{"compound": "MgGa2Se4", "space_group": "I-4", "method": "r2SCAN+rVV10", "theoretical energy band gap [eV]": 2.50, "measured": "band gap 2.96 eV (defect chalcopyrite-like, tetragonal, powder, 300 K, UV-Vis-NIR diffuse reflectance)"}
{"compound": "RbK2GdV2O8", "space_group": "P-3m1", "method": "r2SCAN+U", "volumetric mass density [g/cc]": 3.86, "formation energy with respect to competing phases [meV/atom]": 1}
{"compound": "(221) L12 scandium trialuminide surface", "method": "LDA", "surface energy γ [J/m2]": 1.64}
{"compound": "Nd5Bi3", "space_group": "P63/mcm", "method": "r2SCAN+rVV10", "elongation of the equilibrium crystal habit": 1, "equilibrium morphology flatness": 1.023, "fraction of the Wulff shape covered by the predominant {hkl} family [%]": 44, "weighted surface energy of the Wulff shape [J/m2]": 1.02, "E_form (5 nm NP) [eV/atom]": -0.717, "sphericity (Wulff construction)": 0.95}
{"compound": "(110) kesterite CZTS surface", "method": "r2SCAN+rVV10", "surface energy γ [J/m2]": 1.04}
{"compound": "(010) CsBiSiS4 surface", "space_group": "P2_1/c", "method": "r²SCAN", "surface energy γ [J/m2]": 0.19}
{"compound": "LiScS2", "space_group": "R-3m", "method": "r2SCAN+rVV10", "ΔEf [eV/atom]": -2.05}
{"compound": "GdMg2Co", "space_group": "Cmcm", "method": "r²SCAN", "remark": "the magnetic order is undecided", "largest atomic magnetic moment [Bohr magnetons]": 7.24, "magnetisation μ0M [T]": 0.86, "spin polarization ratio at the Fermi energy (absolute value) [%]": 25, "ferromagnetic stabilization energy relative to the lowest competing magnetic order [meV per magnetic atom]": -94}
{"compound": "V15SbSi8O56", "space_group": "R3", "method": "HSE06", "theoretical energy gap including spin-orbit interaction [eV]": 3.92}
{"compound": "Sc3Al5O12", "space_group": "Ia-3d", "method": "r²SCAN", "surface energy γ of the (001) face with its energetically favored termination [J/m2]": 1.529}
{"compound": "HfZr4O", "space_group": "C2/c", "system": "beryllium at an interstitial site", "method": "r²SCAN", "E_bind (single Be interstitial) [eV]": -1.23, "lattice volume expansion due to a single beryllium interstitial [Å^3]": 10.6, "Δμ_tot of the cell upon incorporation of a single Be atom [Bohr magnetons]": 0.00}
{"compound": "Sr3Cu2Sc2O5S2", "space_group": "I4/mmm", "method": "PBE0", "net spin moment [μB per atom]": 0.00}
{"compound": "AgIn3P2Te2", "space_group": "Cm", "method": "HSE06", "theoretical min. direct gap [eV]": 0.12, "theoretical energy gap including spin-orbit interaction [eV]": 0.06}
{"compound": "(151) ZrRh surface", "space_group": "Cmcm", "method": "r²SCAN", "WF [eV]": 3.84}
{"compound": "Sr2Zr3O8", "space_group": "C2/m", "method": "HSE06", "theoretical min. direct gap [eV]": 5.70, "theoretical energy gap including spin-orbit interaction [eV]": 5.51}
{"compound": "(0001) FeSb2Se4 surface", "space_group": "R-3m", "method": "r2SCAN+rVV10", "ionisation energy [eV]": 4.86}
{"compound": "Hf2ZrP", "space_group": "Cmcm", "method": "r²SCAN", "atomic volume [A^3/atom]": 19.4}
{"compound": "ScHf5N4", "space_group": "C2/m", "method": "PBEsol", "volumetric mass density [g/cc]": 12.12, "formation energy with respect to competing phases [meV/atom]": 58, "D(EF) [per eV per atom]": 0.41}
{"compound": "Sc6SiS5", "space_group": "C2/m", "method": "r²SCAN", "volumetric mass density [g/cc]": 3.48, "formation energy with respect to competing phases [meV/atom]": 3, "cohesive energy [eV/atom]": 5.55, "D(EF) [per eV per atom]": 0.42}
{"compound": "uranium dodecaboride (UB12)", "space_group": "Fm-3m", "system": "(111) surface", "method": "r2SCAN+rVV10", "surface energy γ [J/m2]": 3.47}
{"compound": "YCrTeO6", "space_group": "P-31c", "method": "r²SCAN", "bulk elastic modulus [GPa]": 162}
{"compound": "Eu2GaSi", "space_group": "Amm2", "method": "r2SCAN+rVV10", "theoretical energy band gap [eV]": 0.00}
{"compound": "Mn3Si", "space_group": "I4/mmm", "method": "r²SCAN", "volumetric mass density [g/cc]": 6.66, "formation energy with respect to competing phases [meV/atom]": -31, "cohesive energy [eV/atom]": 3.87, "D(EF) [per eV per atom]": 0.40, "measured": "Mn3Si (high temperature form): density 6.6 g/cm³ (pycnometry)"}
{"compound": "Ti8BC3", "space_group": "R-3m", "system": "no spin", "method": "r²SCAN", "ΔEf [eV/atom]": -0.63}
{"compound": "Pb2Bi2S5", "space_group": "Pnma", "system": "neutral sulfur-site vacancy, S-rich chemical potentials", "method": "r2SCAN+rVV10", "energy of formation [eV]": 1.75}
{"compound": "O3-NaRhO2", "space_group": "R-3m", "system": "(0001) surface", "method": "r²SCAN", "surface energy γ [J/m2]": 1.20}
{"compound": "Ti6O7", "space_group": "C2/m", "system": "neutral oxygen-site vacancy", "method": "r²SCAN", "net magnetic moment of the vacancy supercell relative to the pristine supercell [Bohr magnetons]": 0.00}
{"compound": "AgIn5Se8", "space_group": "P-42m", "method": "r2SCAN+rVV10", "volumetric mass density [g/cc]": 5.52, "formation energy with respect to competing phases [meV/atom]": 6, "cohesive energy [eV/atom]": 3.34}
{"compound": "(10-12) Hf2ZrC3 surface", "space_group": "P-3m1", "method": "r²SCAN", "non-dissociative H2O adsorption energy with the r2SCAN functional [eV]": -0.71}
{"compound": "(0001) Pt2Te3 surface", "space_group": "R-3m", "method": "RPBE", "RPBE adsorption energy of H [eV]": 0.92, "RPBE adsorption energy of S [eV]": 1.09, "RPBE adsorption energy difference E_ads(H) − E_ads(S) [eV]": -0.17}
{"compound": "MgSbF5", "space_group": "C2/c", "method": "r2SCAN+rVV10", "net spin moment [μB per atom]": 0.00}
{"compound": "Ti3TaAl2C2", "space_group": "P3m1", "method": "r²SCAN", "net spin moment [μB per atom]": 0.00}